Computed values

- KTc2Cl11 (P-1): r²SCAN+rVV10 average Bader charge of K 0.88 e, average Bader charge of Tc 1.78 e, average Bader charge of Cl -0.40 e
- RaPa2S6 (P-31m): r²SCAN+rVV10 theoretical minimum direct energy gap 2.08 eV, theoretical E_gap with SO coupling 1.83 eV
- NH4InI3 (Pmm2): r²SCAN+rVV10 average volume of nitrogen atoms by Bader partitioning 17.6 Å^3, average volume of hydrogen atoms by Bader partitioning 4.2 Å^3, average volume of indium atoms by Bader partitioning 21.0 Å^3, average volume of iodine atoms by Bader partitioning 52.5 Å^3
- TaCrB (Pnma): DFT-r2SCAN nearest-neighbour Cr–B distance 2.20 Å, nearest-neighbour Ta–B distance 2.39 Å
- La5Ru3Al2 (I213): DFT-r2SCAN n(La 5d) per atom summed over filled states 2.2, occupied La 5d band center relative to the Fermi level -1.99 eV, n(La 4f) per atom summed over filled states 0.2, occupied La 4f band center relative to the Fermi level -1.53 eV, n(Ru 4d) per atom summed over filled states 7.4, occupied Ru 4d band center relative to the Fermi level -2.04 eV
- Sr2PtTiO6 (P21/c): DFT-r2SCAN n(Pt 5d) per atom summed over filled states 7.5, centroid of the occupied Pt 5d PDOS (E_VBM = 0) -4.18 eV, n(Ti 3d) per atom summed over filled states 2.1, centroid of the occupied Ti 3d PDOS (E_VBM = 0) -4.08 eV, n(O 2p) per atom summed over filled states 5.1, centroid of the occupied O 2p PDOS (E_VBM = 0) -3.18 eV
- CsUTe2 (P63/mmc): r²SCAN+rVV10 valence-band separation Ev1 − Ev2 within the VBM spin channel 0.00 eV
- Zr5NbRh4 (P4/mmm): DFT-r2SCAN reflection dip wavelength λ_dip 450 nm, minimum reflectance of the dip 42 %
- Ca3V2O3S4 (P63): DFT-r2SCAN electric field gradient Vzz at Ca 2.58 ×10²¹ V/m², Ca quadrupolar asymmetry parameter ηQ 0.28, Ca NQCC (absolute value) 2.54 MHz, highest Ca NQR frequency 0.541 MHz, electric field gradient Vzz at O -2.17 ×10²¹ V/m², O quadrupolar asymmetry parameter ηQ 0.67
- Ti4NiRh (P4/mmm): DFT-r2SCAN nearest-neighbour Ti–Ni distance 2.61 Å, nearest-neighbour Ti–Rh distance 2.67 Å
- FeZn13 (C2/m): DFT-r2SCAN theoretical Eg 0.00 eV
- K2LiSbS4 (I-42m): r²SCAN with spin–orbit coupling electronic band gap at the r2SCAN+SOC level 2.77 eV
- Tl2EuP4O12 (I-4): DFT-r2SCAN Eu magnetic moment 6.76 μ_B
- SrAl2SiS6 (C2/c): r²SCAN with spin–orbit coupling electronic band gap at the r2SCAN+SOC level 3.32 eV
- Sr2Sc2(B2O5)(BO3)2 (P-1): DFT-r2SCAN elastic constant C44 41.5 GPa, elastic constant C55 62.4 GPa, elastic constant C66 67.4 GPa, elastic constant C14 14.4 GPa, elastic constant C15 -32.9 GPa, elastic constant C16 11.6 GPa
- In4Br7 (C2/c): r²SCAN+rVV10 formation energy per atom -0.86 eV per atom
- Cr3Co2Ga2 (R3m): DFT-r2SCAN DOS at EF 0.39 per eV per atom
- SrAu4Sn6 (I-42m): DFT-r2SCAN bulk modulus B 67 GPa
- AgMgGaF6 (P-31c): GW (G₀W₀@r²SCAN) theoretical minimum direct energy gap 6.62 eV, quasiparticle weight at the valence band maximum 0.82, Z(CBM) 0.88, theoretical E_gap with SO coupling 6.53 eV, theoretical direct band gap with SOC 6.53 eV
- Sr2C3 (Fdd2): DFT-r2SCAN ∂Eg/∂p -5.3 meV/GPa, theoretical V(dE_g/dV) 0.30 eV, theoretical derivative of the smallest direct gap with respect to ln V -1.06 eV, bulk modulus of elasticity 56.6 GPa
- Sc6MgRu5 (Immm): DFT-r2SCAN real part of the dielectric constant at a wavelength of 633 nm 1.5, imaginary part of the dielectric constant at a wavelength of 633 nm 15
- EuHAsO4 (P2/c): DFT-r2SCAN magnetization 0.94 T, spin polarization at the Fermi level 91 %
- LaAg9Zn3 (C2/m): DFT-r2SCAN nearest-neighbour Ag–Zn distance 2.63 Å, nearest-neighbour Zn–Zn distance 2.63 Å, nearest-neighbour La–Ag distance 3.33 Å
- ScTaPd14 (P4/mmm): DFT-r2SCAN electric field gradient Vzz at Sc -0.40 ×10²¹ V/m², Sc quadrupolar asymmetry parameter ηQ 0.00, Sc NQCC (absolute value) 2.13 MHz, highest Sc NQR frequency 0.455 MHz, electric field gradient Vzz at Ta -6.12 ×10²¹ V/m², Ta quadrupolar asymmetry parameter ηQ 0.00
- Zr2PtAu (P21/m): DFT-r2SCAN CIE 1976 lightness 77, CIELAB a* (+ red, − green) 0.00, CIELAB b* 8, colour coordinate C* (CIELAB) 8
- BaFe2Se3 (Pm): r²SCAN+rVV10 ∂Eg/∂p -89.0 meV/GPa, theoretical V(dE_g/dV) 3.26 eV, theoretical derivative of the smallest direct gap with respect to ln V 2.87 eV, volume scaling exponent of the magnetic moment 0.20, bulk modulus of elasticity 36.6 GPa [expt.: BaFe2Se3 (Pnma): bulk modulus 33 GPa (powder, synchrotron X-ray diffraction in a diamond anvil cell with helium)]
- Rb4ScPa3Te8 (R-3m): r²SCAN+rVV10 centroid of the occupied Pa 5f PDOS (E_VBM = 0) -0.75 eV, n(Te 5s) per atom summed over filled states 1.7, centroid of the occupied Te 5s PDOS (E_VBM = 0) -11.54 eV, n(Te 5p) per atom summed over filled states 4.6, centroid of the occupied Te 5p PDOS (E_VBM = 0) -3.22 eV
- AuCrS2 (R3m): DFT-r2SCAN formation energy per atom -0.58 eV per atom
- CdSb6S8I4 (P-1): r²SCAN+rVV10 E_hull 0.0 meV atom⁻¹, energy of cohesion 2.96 eV per atom, density 4.89 g/cc, formation enthalpy with spin-orbit coupling -0.395 eV per atom [expt.: CdSb6S8I4 (triclinic): density 4.86 g/cm³ (calculated from X-ray cell)]
- Sr2N2S (C2/c): DFT-r2SCAN cell volume per atom 20.6 A^3/atom
- Na2LiLaCl6 (R3): r²SCAN+rVV10 shifted to the HSE06 gap n⊥c (λ = 589 nm) 1.68, n (E ∥ c, λ = 589 nm) 1.67
- YTa6C3S6 (C2/m): DFT-r2SCAN CIE 1976 lightness 64, CIELAB a* (+ red, − green) 2, CIELAB b* 1, colour coordinate C* (CIELAB) 2